Simulation summary

crystal	symmetry	system	theory	remark	theoretical band gap [eV]	experiment
InGaN2	R-3m	(11-20) surface, 4.7 Å film	DFT-HSE06	-	0.00	In0.5Ga0.5N (alloy, wurtzite, P63mc): band gap 1.75 eV (film, 295 K, optical absorption)
InGaSTe	No. 31	(100) surface plane, 8.2 Å thin film	HSE06@PBE	-	0.90	-
Nb2Mn	No. 164	(0001) surface plane, 11.4 Å thin film	DFT (LDA)	doubtful	0.00	-
WVS4	No. 12	sheet, 3L	PBE+D3(BJ)	-	0.00	-
Co3Cu2	No. 12	(001) surface plane, 3.9 Å thin film	DFT-PBEsol	-	0.00	-
Sb2SeSTe	No. 10	-	HSE06@PBE	-	0.75	-
wurtzite HgTe	No. 186	(10-10) surface plane, 8.0 Å thin film	DFT-r2SCAN	-	0.96	bulk HgTe (F-43m): band gap 0.0 eV (300 K)
HfTiN2	Pmmn	(010) surface, 4.4 Å film	DFT-PBEsol	-	0.00	-
Sn3SeTe2	P-3m1	(11-20) surface, 4.5 Å film	DFT-HSE06	-	1.47	-
ZrSn2S6	No. 12	sheet, 2L	HSE06@PBE	-	1.85	-
HfSSe	No. 156	sheet, 2L	PBE0@PBE	-	2.12	-
KInTe2	No. 140	(101) surface plane, 11.1 Å thin film	DFT-HSE06	-	1.97	-
anhydrite (CaSO4)	Cmcm	-	HSE06@PBE	-	8.13	-
InF3	No. 167	(11-20) surface plane, 10.8 Å thin film	r²SCAN+D4	-	3.75	bulk InF3 (R-3c): band gap 8.2 eV
Hf3Sb2S3	No. 189	-	DFT (LDA)	-	0.00	-
FeGa2S4	P-3m1	sheet, 2 layers	LDA (VWN)	-	0.00	-
beta-TaNO	No. 14	-	HSE06@PBE	-	3.30	band gap 2.5 eV
SnBiSbTe4	No. 160	-	DFT-HSE06	-	0.49	-
HgSbSeS2	-	sheet	HSE06@PBE	-	1.86	-
MgZnRh4O8	F-43m	-	LDA (VWN)	-	0.67	-
GeC3	No. 115	-	DFT-PBEsol	-	1.16	-
WMoS3Se	No. 6	sheet, 2L	vdW-DF-cx	-	1.20	-
Ge4H	-	sheet, outermost H replaced by Cl	DFT-PBE	-	0.00	-
Ga2TeSe	No. 156	sheet, 3L	HSE06@PBE	-	1.15	GaTe0.5Se0.5 (alloy, monoclinic, C2/m): band gap 1.8 eV (nanostructure, photoluminescence)
GaAl3O6	No. 146	-	PBE0	-	7.13	GaAl3O6 (alloy, R-3c): band gap 7.88 eV (film, XPS energy-loss onset)
Cd3ZnTe4	No. 215	-	HSE06@PBE	-	1.37	-
β-Si3N4	-	(0001) surface plane, 4.4 Å thin film	PBE0@PBE	-	3.41	bulk Si3N4 (amorphous): band gap 5.0 eV (298 K)
CaHfO2F2	No. 160	(11-20) surface plane, 5.5 Å thin film	DFT-PBE	-	4.59	-
CdCl2	No. 166	sheet, 3L	PBE+D3(BJ)	-	3.63	bulk CdCl2 (R-3m): band gap 6.4 eV (single crystal, near-normal-incidence reflectance)
NiAs2	No. 225	-	PW91	-	0.00	NiAs2 (β, rammelsbergite, marcasite type, Pnnm): band gap 0.05 eV (ceramic, thermal gap, approximate, from data at 400-500 K, resistivity vs temperature)
InSbSeTe2	R3m	sheet, 1 layer	DFT-r2SCAN	-	0.72	-
H2NiO2	No. 164	sheet, 1-layer slab	r²SCAN+rVV10	-	1.81	bulk H2NiO2 (P-3m1): band gap 3.5 eV (powder, UV-Vis diffuse reflectance edge)